Computed values

Crystal & Space group & System & experiment & Method & Remark & Calculated direct band gap [eV] \\
\hline
Bi2Ga4O9 & Pbam & - & band gap = 2.75 eV (powder) & HSE06, corrected for spin-orbit coupling & - & 4.23 \\
BiCuOSe & P4/nmm, no. 129 & on the r2SCAN structure & - & CAM-B3LYP & - & 3.69 \\
(NH$_4$)$_6$Sb$_4$(SO$_4$)$_3$F$_{12}$ & P3, no. 143 & - & - & r²SCANh & - & 5.36 \\
ZnAs (zinc arsenide) & Pbca, no. 61 & on the r2SCAN structure & - & G0W0@HSE06 & - & 1.45 \\
pyrite-type OsS2 & Pa-3 & - & - & DFT-HSE06 & - & 1.48 \\
defect chalcopyrite HgIn2Te4 & I-4 & on the r2SCAN+rVV10 structure & band gap = 0.86 eV (defect chalcopyrite (uncertain), 298 K) & PBE0 & - & 1.88 \\
delafossite AgInO$_2$ & - & - & smallest direct gap = 3.0 eV (3-layer polytype, powder, diffuse reflectance) & DFT-HSE06 & - & 2.54 \\
Ba$_2$TiO$_4$ (barium titanium oxide) & P2$_1$/c, no. 14 & - & - & r²SCAN+D4 & - & 4.94 \\
AgBiP$_2$S$_6$ & P-1, no. 2 & on the r2SCAN+rVV10 structure & band gap = 1.7 eV (powder, 295 K, diffuse reflectance) & evGW0 & - & 2.43 \\
chalcopyrite CdSiAs$_2$ & - & - & band gap = 1.52 eV & MS2 & - & 1.31 \\
CsLiSO$_4$ & Pnma, no. 62 & - & - & DFT-HSE06 & - & 6.98 \\
Pb$_2$MnO$_4$ (lead manganese oxide) & P-42$_1$c, no. 114 & - & - & revTPSS & - & 1.56 \\
Rb2Zn3(SeO3)4 & P21/c & on the r2SCAN structure & - & G0W0@r²SCAN, plus r²SCAN's shift by spin-orbit coupling & - & 7.08 \\
In$_2$BP$_3$O$_{12}$ & P6$_3$/m, no. 176 & - & - & B3LYP & - & 6.10 \\
stannite Cu2ZnGeSe4 & I-42m & - & Cu2ZnGeSe4 (I-4): band gap = 1.38 eV (powder, diffuse reflectance) & r²SCAN+rVV10 & - & 0.11 \\
SiI$_4$ & Pa-3, no. 205 & - & - & optB88-vdW & - & 2.47 \\
Sn2P2Se6 & P21/c & on the r2SCAN+rVV10 structure & band gap = 1.73 eV (single crystal) & TASK & - & 2.02 \\
LiCa$_3$OsO$_6$ (lithium calcium osmium oxide) & R-3c, no. 167 & - & - & DFT-PBEsol & - & 0.67 \\
antifluorite Li2Te & Fm-3m & - & - & HSEsol & - & 4.01 \\
Cs$_4$Ge(P$_2$Se$_6$)$_2$ & Pca2$_1$, no. 29 & - & - & BLYP & it relaxed far from the starting structure & 1.38 \\
NdPO4 & P21/c & - & - & r²SCANh & 4f levels left out & 7.34 \\
Cs2AgBiBr6 & Fm-3m & - & Cs2AgBiBr6 (Fm-3m): smallest direct gap = 2.5 eV (film, optical absorption) & rev-vdW-DF2 & - & 2.26 \\
Zn$_2$In$_2$S$_5$ (zinc indium sulfide) & R3m, no. 160 & on the r2SCAN+rVV10 structure & band gap = 2.65 eV (IIIa, 77 K, direct, E perpendicular to c, reflection) & CAM-B3LYP & - & 3.22 \\
SrCd$_2$Sb$_2$ (strontium cadmium antimonide) & P-3m1, no. 164 & on the r2SCAN+rVV10 structure & - & PBE0 & - & 1.23 \\
TbScO3 & Pnma & on the r2SCAN structure & TbScO3 (Pnma): optical gap = 5.61 eV (extrapolated as a direct edge, at an unstated temperature, by spectroscopic ellipsometry, on a film) & G0W0@r²SCAN & 4f levels left out & 7.16 \\
CsMnBr$_3$ (cesium manganese bromide) & P6$_3$/mmc, no. 194 & - & - & DFT-HSE06 & - & 4.76 \\
K$_3$B$_6$O$_{10}$Br & R3m, no. 160 & - & - & r²SCAN0 & - & 7.77 \\
RbY(TeO$_3$)$_2$ & Pnma, no. 62 & on the r2SCAN structure & - & DD-r²SCANH with spin-orbit coupling & - & 5.60 \\
SbSBr & Pnma, no. 62 & - & band gap = 2.22 eV & DFT-HSE06 & - & 2.49 \\
alpha-GaN & - & on the r2SCAN structure & band gap = 3.45 eV (wurtzite, 298 K) & LAK & - & 2.72 \\
natrotantite (Na$_2$Ta$_4$O$_{11}$) & - & on the r2SCAN structure & smallest direct gap = 4.5 eV (powder, UV-vis diffuse reflectance) & G0W0@r²SCAN, plus r²SCAN's shift by spin-orbit coupling & - & 5.43 \\
Bi$_{12}$TiO$_{20}$ (bismuth titanium oxide) & I23, no. 197 & - & - & PBE0 & - & 4.71 \\